Calculated properties

In experiments on InTlSe2 (I4/mcm), the C33 is 83.54 GPa (single crystal, ultrasonic pulse-echo overlap) and the C44 is 11.88 GPa (single crystal, ultrasonic pulse-echo overlap). At the GGA-PBEsol level, tetragonal InTlSe$_{2}$ (#140) shows a C33 of 78.83 GPa, a C44 of 12.94 GPa, a Poisson's ratio (Voigt–Reuss–Hill average) of 0.288, a speed of sound (longitudinal, polycrystalline) of 2.615 km/s, a polycrystalline transverse sound velocity of 1.427 km/s and a Debye characteristic temperature from elastic data of 157.6 K. At the GGA-PBEsol level, Pt7Ge (Fm-3m) shows a bulk modulus K of 261 GPa. At the GGA-PBEsol level, tetragonal Pt$_{5}$W (#123) (on the lattice of CrPt5) shows a calculated bandgap energy of 0.00 eV. Experimentally, unstrained TiBaO3 (tetragonal, P4mm) has a smallest direct gap of 3.13 eV (single crystal, 298 K, from k^2 extrapolation, optical absorption edge). According to GGA-PBEsol, orthorhombic perovskite TiBaO$_{3}$ (+3% shear strain between [010] and [100]) has a calculated E$_{g}$ (direct) of 2.390 eV. At the HSE level, hexagonal AuScMg (#189) shows a calculated bandgap energy of 0.00 eV. According to GGA-PBEsol, tetragonal AlPtRuTi (#119) has a volume of 14.2 Å3/atom. At the OFR2 level, rhombohedral FeCaSb$_{2}$O$_{6}$ (#146) (remark: doubtful: it includes the strain energy of another functional's geometry) shows an E$_{form}$ of -1.61 eV atom⁻¹. According to LDA, L1₁-ordered CuPt (-1.5% uniaxial strain along [11-20]) has a volume of 13.1 Å3/atom. According to HSE, trigonal GaCuRbF$_{6}$ (#149) has a maximum spin magnetic moment on a single atom of 0.786 μ_B. According to r²SCAN, trigonal Al$_{6}$Cu$_{3}$Co (#156) (-1.5% uniaxial strain along [1-100], other dimensions held) has a mean nearest-neighbor separation of 2.408 angstrom, a shortest Co–neighbor distance in the first coordination shell of 2.362 angstrom and a maximum distance from Co to its first-shell neighbors of 2.754 angstrom. At the MACE-MPA-0 (machine-learned potential) level, Mg4Pt2GaPb (P-6m2, No. 187) shows a C44 of 30.80 GPa, a Poisson's ratio (Voigt–Reuss–Hill average) of 0.348, a speed of sound (longitudinal, polycrystalline) of 3.787 km/s, a polycrystalline transverse sound velocity of 1.827 km/s and a Debye characteristic temperature from elastic data of 226.7 K. According to HSE, monoclinic ordered Ag$_{2}$Sn$_{0.5}$Si$_{0.5}$S$_{3}$ (#8) (+1.5% shear strain between [100] and [010]) has a mean nearest-neighbor separation of 2.328 angstrom and a shortest S–neighbor distance in the first coordination shell of 2.087 angstrom.